At the PBEsol level, CoSc3C4 in Immm (biaxial ε∥ = +4.5%, (001) plane) shows a unit-cell edge length a of 3.560 angstrom, a cell length b of 4.484 angstrom, a lattice constant c of 11.55 angstrom, a calculated density of 4.356 g/cc, a mean NN distance of 1.874 angstrom and a shortest Co–neighbor distance in the first coordination shell of 2.067 angstrom. When CoSc3C4 (orthorhombic high-temperature phase, Immm) is measured, a = 3.397, b = 4.374, c = 11.997 Å (300 K, synchrotron powder XRD, on the paper's own axes).
According to PBEsol, Ni4MgPb in P-6m2 (at 10 GPa) has a unit-cell edge length a of 4.174 angstrom, a lattice constant c of 5.039 angstrom, a calculated density of 10.18 g/cc and a mean NN distance of 2.417 angstrom.